Within r²SCAN, the Ti_{In}^0 defect in Ti3In in Pm-3n, No. 223 (32-atom cell) is found to have a density of states within about 0.4 eV of the Fermi level of 1.300 states/eV per atom.
Within MS0, the Rh5Pt(110) surface in P4/mmm, No. 123 (3.8 Å film) is found to have a work function of 5.46 eV.
Within N12, the (11-20) surface of PdNi2Si4 in R-3m (9.1 Å film) is found to have a work function of 4.49 eV.
Within HISS, Bi substituting for Sn in Sr2SnO4 in P42/ncm (1 in 4) (remark: doubtful) is found to have a net spin moment of the cell of 0.500 μB and a largest spin moment on one atom of 0.102 μB.
Pd2Au2Ag3 in C2/m was studied in vdW-DF-C09, where its density of states within about 0.2 eV of the Fermi level equals 0.306 states/eV per atom.
Within r²SCAN, the Ir_{Hg} defect in hexagonal HgO (1 in 12) is found to have a computed widest gap near the Fermi level of 0.305 eV and a computed gap between filled and empty levels of 0.000 eV. Measurements on undoped HgO (Pnma) find a band gap of 1.9 eV (powder).
The v_{Ta}^0 defect in MgTaRuCo in F-43m, No. 216 (32-atom cell) was studied in GGA-PBEsol, where its mean outward shift of the defect site's first shell of neighbours equals 0.017 Å and its largest shift of a host atom equals 0.060 Å.
H substituting for O (site 1 of 2) in paramontroseite VO2 in Pnma (1 in 16) was studied in HISS, where its net spin moment of the cell equals 9 μB and its largest spin moment on one atom equals 1.498 μB.